Calculations on Zn(BF4)2 (C2/m) with r2SCAN+rVV10 yield an elastic constant C11 of 32.0 GPa, an elastic constant C12 of 13.3 GPa, an elastic constant C13 of 16.8 GPa, an elastic constant C22 of 19.3 GPa, an elastic constant C23 of 20.7 GPa and an elastic constant C33 of 83.7 GPa.
Calculations on Cs2HgCl2F2 (I4/mmm, tetragonal) with r2SCAN+rVV10 shifted to the HSE06 gap yield a direct-transition absorption onset at α = 1 × 10⁴ cm⁻¹ of 4.88 eV, a calculated absorption onset energy minus bandgap of 1.17 eV, a direct-transition absorption onset at α = 10 × 10⁴ cm⁻¹ of 5.02 eV, an α at 589 nm (direct transitions only) of 0.00 per μm and a theoretical maximum power conversion efficiency of a 0.5 μm thick solar cell from direct absorption of 0.0 %.
Calculations on Ba2MnNpS5 (Cmc21) with r2SCAN+rVV10 yield a hole effective mass along c of 2.9 m₀, a hole eff. mass (b direction) of 4.4 m₀ and an a-axis hole effective mass of 40 m₀.
In experiments on Nd2Zr2O7 (Fd-3m), the bulk modulus is 145 GPa (powder, high-pressure X-ray diffraction). Calculations on pyrochlore neodymium zirconate with r2SCAN (remark: 4f levels left out) yield a slope of E_g versus pressure of -3.2 meV/GPa, a calculated band-gap deformation potential dE_g/d ln V of 0.57 eV, a calculated direct-gap volume deformation potential a_V of 0.98 eV and a bulk modulus of elasticity of 176 GPa.
Calculations on Hf4FeCo3 (I4/mmm, tetragonal) with r2SCAN yield a Hf–Co nearest-neighbor distance of 2.73 Å and a Hf–Fe nearest-neighbor distance of 2.73 Å.
With r2SCAN+rVV10 shifted to the HSE06 gap, we obtain for CsBiHgTe3 (Cmcm, orthorhombic) a RI (long-wavelength limit) of 3.38, a high-frequency dielectric constant of 11.5, a real part of the complex refractive index at 589 nm of 3.95, a birefringence in the long-wavelength limit of 0.797, a birefringence at a wavelength of 589 nm of 0.980 and a direct-transition absorption onset at α = 1 × 10⁴ cm⁻¹ of 1.47 eV.
With r2SCAN, we obtain for RuCuZn (P4/nmm, tetragonal) a DOS at the Fermi level of 0.50 per eV per atom.
Calculations on PdAg4Au4 (I4/mmm) with r2SCAN yield a volume-normalized absorption cross section of a small nanosphere in water (400–700 nm) of 30 μm²/μm³ and a volume-normalized absorption cross section of a small nanosphere in water (700–1350 nm) of 2.5 μm²/μm³.
Calculations on Na3SiH7 (C2/m, monoclinic) with r2SCAN yield a density of states effective mass for electrons of 0.49 m₀, an effective density of states at the conduction band edge at 300 K of 8.7e+18 cm^-3, a splitting between the lowest and second-lowest conduction bands of 1.98 eV, a valence-band hole effective mass of 1.6 m₀, a valence-band density-of-states effective mass of 1.6 m₀ and a valence-band effective DOS at 300 K of 5e+19 cm^-3.
With r2SCAN, we obtain for Ni3PdO (Pm-3m) an interband imaginary permittivity ε″ at 3 eV of 14 and an interband imaginary permittivity ε″ at 5 eV of 4.8.
With r2SCAN, we obtain for La2Pt4GaAs3 (P-4m2, tetragonal) a DOS at the Fermi level of 0.37 per eV per atom.
With r2SCAN, we obtain for K3Ca2NbO6 (C2/m) a volume per atom of 14.9 Å^3/atom.